First-principles data

Within LDA, Al2NP in No. 156 (at 3 GPa) is found to have a cell volume per atom of 14.3 Å³ per atom. Na2LiNiO3 in P42/mnm was studied in PBE+U, where its magnetic moment per atom equals 0.00 μ_B/atom. Within GGA-PBEsol, ordered Sn0.5Si0.5O2 in No. 4 (-1.5% biaxial strain in the (010) plane) is found to have a calculated band gap of 2.44 eV. Within PBE+D3(BJ), MoSbBr in P-6m2 (at 2 GPa) is found to have an electronic DOS in a window of about ±0.2 eV centered on the Fermi energy of 0.981 states/eV per atom. Experimentally, unstrained HfS0.5Se1.5 (alloy, P-3m1) has a band gap of 1.35 eV (300 K, optical absorption edge). Within optB88-vdW, ordered HfS0.5Se1.5 in No. 156 (-0.5% biaxial strain in the (0001) plane) is found to have a calculated band gap of 0.46 eV. Experimentally, MgZn3O4 (alloy, P63mc) has a band gap of 3.83 eV (film, optical absorption). MgZn3O4 in P3m1 was studied in PBEsol0, where its calculated band gap equals 3.54 eV. Measurements on LiCl (Fm-3m) find a bulk modulus of 32.4 GPa. rock-salt LiCl in Fm-3m was studied in GGA-PBEsol, where its bulk elastic modulus equals 35 GPa. MoGeSi in No. 107 (+2% biaxial strain in the (001) plane) was studied in GGA-PBE, where its a-axis lattice constant equals 3.343 Å, its unit-cell edge length c equals 8.021 Å, its calculated density equals 7.286 g/cm3, its average nearest-neighbour interatomic distance equals 2.632 Å, its shortest Mo nearest-neighbour distance equals 2.666 Å and its largest Mo–ligand distance in the first coordination shell equals 2.741 Å. Measurements on unstrained TaNi3 (Pmmn) find a volume of 12.22 Å³/atom (diffraction). δ-TaNi3 (-3.6% uniaxial strain along [001]) was studied in GGA-PBEsol, where its cell volume per atom equals 11.7 Å³ per atom. IrNiCu2 in No. 25 was studied in GGA-PBEsol (remark: doubtful: it includes the strain energy of another functional's geometry), where its formation energy equals 0.11 eV/atom. FePt2Ni in P4/mmm was studied in r²SCAN, where its lowest Γ-point phonon frequency excluding acoustic modes (imaginary reported as negative) equals 101.9 cm^-1. A 2D sheet of NiCl2 (+1.2% biaxial strain in its plane) was studied in GGA-PBEsol, where its maximum local spin moment equals 1.450 Bohr magnetons, its ΔE vs. the undeformed cell equals 1.623 meV per atom and its mean in-plane stress (σ_xx + σ_yy)/2 (negative in compression) equals 0.841 N/m.